{"formula": "trigonal CdMn₂I₆", "sg": "P3̄1m", "xc": "r2SCAN+U+rVV10", "maximum local magnetic moment [Bohr magnetons]": 4.63, "saturation magnetisation μ_0M_s [T]": 0.00, "ferromagnetic stabilization energy relative to the lowest competing magnetic order [meV per magnetic atom]": -1}
{"formula": "rhombohedral NbCo₂Pd", "sg": "R3̄m", "xc": "DFT-r2SCAN", "maximum local magnetic moment [Bohr magnetons]": 1.35, "saturation magnetisation μ_0M_s [T]": 0.00, "absolute value of the spin polarization at EF [%]": 0.00, "ferromagnetic stabilization energy relative to the lowest competing magnetic order [meV per magnetic atom]": -16}
{"formula": "orthorhombic MgFeCrO₄", "sg": "Imma", "xc": "r2SCAN+U+rVV10", "maximum local magnetic moment [Bohr magnetons]": 4.00, "saturation magnetisation μ_0M_s [T]": 0.32, "ferromagnetic stabilization energy relative to the lowest competing magnetic order [meV per magnetic atom]": -39}
{"formula": "alpha-MnAs", "measured": "ordered moment = 3.3 μB (for Mn, 4 K, neutron diffraction), saturation magnetisation = 0.842 T (298 K)", "xc": "DFT-r2SCAN", "maximum local magnetic moment [Bohr magnetons]": 3.73, "saturation magnetisation μ_0M_s [T]": 1.23, "absolute value of the spin polarization at EF [%]": 8, "ferromagnetic stabilization energy relative to the lowest competing magnetic order [meV per magnetic atom]": 74.5}
{"formula": "rhombohedral Ca₃VO₆", "sg": "R3̄", "xc": "DFT-r2SCAN", "maximum local magnetic moment [Bohr magnetons]": 0.20, "saturation magnetisation μ_0M_s [T]": 0.09, "absolute value of the spin polarization at EF [%]": 100, "ferromagnetic stabilization energy relative to the lowest competing magnetic order [meV per magnetic atom]": 82}
{"formula": "BaCr2As2", "sg": "I4/mmm", "measured": "ordered moment = 1.88 μB (ThCr2Si2 type tetragonal, for Cr, 2 K, powder neutron diffraction)", "xc": "DFT-r2SCAN", "maximum local magnetic moment [Bohr magnetons]": 3.17, "saturation magnetisation μ_0M_s [T]": 0.00, "absolute value of the spin polarization at EF [%]": 0.00, "ferromagnetic stabilization energy relative to the lowest competing magnetic order [meV per magnetic atom]": -134}
{"formula": "tetragonal La₂Mn₃CuGe₄", "sg": "P4̄m2", "xc": "DFT-r2SCAN", "remark": "the magnetic order is undecided", "maximum local magnetic moment [Bohr magnetons]": 3.74, "saturation magnetisation μ_0M_s [T]": 0.00, "absolute value of the spin polarization at EF [%]": 0.00, "ferromagnetic stabilization energy relative to the lowest competing magnetic order [meV per magnetic atom]": -33.5}
{"formula": "monoclinic Li₃Co₂FeO₆", "sg": "C2/m", "xc": "r2SCAN+U", "remark": "the magnetic order is undecided", "maximum local magnetic moment [Bohr magnetons]": 0.93, "saturation magnetisation μ_0M_s [T]": 0.12, "ferromagnetic stabilization energy relative to the lowest competing magnetic order [meV per magnetic atom]": 0.0}